{"compound": "calcite-type vanadium(III) borate", "space_group": "R-3c", "system": "transition: Curie", "method": "r²SCAN+U fit to orders, Monte Carlo", "Curie temperature TC by total-energy mapping [K]": 57, "experiment": "Curie temperature 32 K (roughly)"}